Benchmark for Sc(TeO3)F (Pnna)

Volume
- calculated, r²SCAN: 14.79 Å³/atom
- expt.: 14.60 Å³/atom (293 K, diffraction)